At the MACE-MPA-0 (machine-learned potential) level, Ru2Co2NiRh [Pmm2] shows a ΔE_mix vs. Pmm2 RuCoNi and Pmm2 RuCoRh of 10.31 meV/atom. According to r²SCAN, a neutral vacant As site (VAs) (site 2 of 4) in Ga7P3As4 [Imm2, #44] (28-atom cell, from the pure elements) has a formation energy of 3.44 eV. At the EV93 level, a sheet of IrSF [P3m1] (1 layer) (remark: doubtful) shows a valence band maximum below the vacuum level of 5.38 eV. According to BLYP, neutral antisite Sb on the Hf sublattice (SbHf) in Ca2HfZrSb4 [P2/m, #10] (32-atom cell, from the pure elements) (remark: doubtful: it includes the strain energy of another functional's geometry) has a formation energy of 2.49 eV. According to HSE06, C substituting for Ge (next to 2 Ge and 2 Sn) in Sn5Ge5Si2 [Pm] (1 in 10) (remark: doubtful: it includes the strain energy of another functional's geometry) has a substitution energy of 3.56 eV. At the LDA level, double perovskite Ba2ScTaO6 shows an atomic volume of 13.4 Å^3/atom. At the rev-vdW-DF2 level, La substituting for Sc (next to 8 Mg and 6 Sc) in CaMg5Sc4 [P4/mmm] (1 in 16) (remark: doubtful: it includes the strain energy of another functional's geometry) shows a substitution energy of 0.00 eV. According to r²SCAN+SOC, a neutral W vacancy in V3W [P4/mmm] (32-atom cell) has a density of states N(E) averaged over approximately EF ± 0.4 eV of 1.285 states/eV per atom. At the r²SCAN level, a neutral vacant Sn site (VSn) in ordered Sn0.125Ge0.875 [P-4m2, #115] (32-atom cell) shows an average outward relaxation of the first-neighbor shell around the defect of -0.491 angstrom and a maximum host-atom displacement of 0.498 angstrom. At the DD-RSH-CAM level, K replacing Ag (K_{Ag}) (3-fold site) in Ag2VAsO6 [P-1, #2] (1 in 8) shows a calculated largest energy gap near the Fermi level of 3.897 eV and a calculated occupied-unoccupied gap of 3.897 eV. According to revTPSS, a neutral Cr-on-Mo antisite in V4MoCr3 [Pmmm] (32-atom cell, from the pure elements) (remark: doubtful: it includes the strain energy of another functional's geometry) has a formation energy of 0.09 eV. According to r²SCAN, Ca2Pd6Ga(001) [C2/m, #12] (17.6 Å film) has a mean nearest-neighbor separation of 2.589 angstrom, a separation of the film's two opposite outermost atomic planes of 15.49 angstrom and a minimum distance between any two atoms of 2.457 angstrom. At the BEEF-vdW level, Nb10PtAu [P-1, #2] (remark: doubtful: it includes the strain energy of another functional's geometry) shows an E_form of -0.12 eV/atom. At the PET-MAD-S 1.6 (machine-learned potential) level, MnP-type ZrTe(110) [Pnma, #62] (8.3 Å film) shows an E_surf of 1.16 J/m^2. At the r²SCAN level, Zn replacing Pt (ZnPt) in WRhPtNi [I-4m2, #119] (1 in 8) shows a density of states N(E) averaged over approximately EF ± 0.4 eV of 0.652 states/eV per atom. At the PBE0 level, In2Ga2AsSb3 [Pm] shows a calculated largest energy gap near the Fermi level of 0.474 eV and a calculated occupied-unoccupied gap of 0.474 eV. According to r²SCAN+D4, Bi4SeTe5 [P2/m] has an E_form of -0.31 eV/atom. At the rVV10 level, a sheet of Zr2S3Se [C2/m] (2 layers) shows a valence band maximum below the vacuum level of 6.19 eV. In experiments on ZrS1.5Se0.5 (alloy, P-3m1), the ionisation energy is 6.74 eV ((001) face, photoemission threshold). At the HSE06 level, Mg substituting for In in Zr2InC [R-3m] (1 in 7) shows a substitution energy of 0.99 eV. At the r²SCAN level, a (10-10) slab of La3Bi2Se (about 12 Å thick (on the ordered crystal's own axes)) shows an electron work function of 3.11 eV. According to r²SCAN, SrLaGa2(010) [P2_1/m, #11] (4.3 Å film) has an electron work function of 2.45 eV. According to r²SCAN, the (001) surface of Ca3InN3 [Cmcm] (10.0 Å film) has a valence band maximum below the vacuum level of 3.61 eV. According to HSE12s, a neutral vacant Sn site (VSn) in Sc2Pd2Sn [R-3m, #166] (35-atom cell) has a density of states N(E) averaged over approximately EF ± 0.4 eV of 0.329 states/eV per atom. According to HSE06, Ba3LaS4(110) [P2/c, #13] (11.1 Å film) has a density of states N(E) averaged over approximately EF ± 0.2 eV of 0.278 states/eV per atom.